First-principles data

ordered TiSi0.5Ge0.5O4 in Imm2, at the lattice parameters of Sn2SiGeO8 by PBEsol => hole mass (harmonic mean over directions) 1.781 m_e
Pb2HfSnO6 in P4/mmm by PBEsol => lowest optical phonon at the zone centre (negative if imaginary) -113.0 cm⁻¹
monoclinic ZrO2 in P21/c, -1% uniaxial strain along [010] by PBEsol => volume 11.6 Å³/atom; vs experiment: unstrained ZrO2 (P21/c): volume 11.74 Å³/atom (diffraction)
Si3TiO8 in P-43m by MACE-MPA-0 (machine-learned potential) => volume 8.1 Å³/atom
GeSiCSn in P3m1, -1% (0001) biaxial strain by MACE-MPA-0 (machine-learned potential) => energy relative to the unstrained cell 2.231 meV/atom, mean in-plane stress, positive in tension -1.915 GPa
wurtzite InP in P6_3mc by PBEsol => lowest optical phonon at the zone centre (negative if imaginary) 49.85 cm⁻¹
K2Li2TeSe3 in P3m1, at 0.5 GPa by PBE => lattice constant a 4.842 Å, lattice constant c 11.36 Å, density 3.288 g/cm³, mean distance to the nearest neighbour 2.834 Å, mean distance from the K site to its 6 nearest neighbours 3.197 Å
Ga2AlPAs2 in P3m1, -0.75% (11-20) biaxial strain by SCAN => hole mass (harmonic mean over directions) 0.175 m_e, energy relative to the unstrained cell 0.592 meV/atom, mean in-plane stress, positive in tension -1.371 GPa